PbTi2SnO6 (No. 38), -1.5% uniaxial strain parallel to [100] / HSE06 / computed band gap: 2.64 eV
BaAl2ZrO6 (No. 14), (001) plane strained biaxially by +2.4% / PBEsol / computed band gap: 3.99 eV
MgGeN2 (R-3m), +1% uniaxial strain along [1-100], other dimensions held / HSE06 / computed band gap: 3.76 eV; vs experiment: MgGeN2 (Pna21): band gap 4.28 eV (film, optical transmittance)
C5H13N3O3 (No. 2) / r²SCAN0 / computed band gap: 6.80 eV
TeO2Br2 (No. 123) / PBEsol+D3(BJ) / computed band gap: 0.00 eV
Au2CuSb4 (No. 166) / HISS / computed band gap: 0.00 eV
In4B2P5As (No. 156) / PBEsol0 (remark: doubtful: the k-mesh, or the interpolation on it, may be too coarse) / computed band gap: 0.52 eV
BeCN2 (I-42d), +0.75% biaxial strain in the (001) plane / HSE06 / computed band gap: 5.92 eV